| Crystal | Space group | Functional | Atomic volume [Å³ per atom] | experimental value |
|---|---|---|---|---|
| Fe$_2$TiSi | I4/mmm | r2SCAN | 11.3 | - |
| ScI$_3$ | R$\bar{3}$ | vdW-DF-cx | 36.9 | - |
| Nb$_5$N$_7$ | Immm | PBEsol | 11.6 | - |
| Sc$_3$SnN | Pm$\bar{3}$m | r2SCAN | 17.6 | - |
| Li6NCl3 | Fm-3m | r2SCAN+D4 | 15.6 | - |
| DyTl$_3$ | Pm$\bar{3}$m | r2SCAN | 26.3 | - |
| ZnICl | Pna2$_1$ | r2SCAN | 33.7 | - |
| Li2AuSb | P63/mmc | r2SCAN+rVV10 | 19.7 | Li2AuSb (F-43m): volume 16.71 Å³/atom (diffraction) |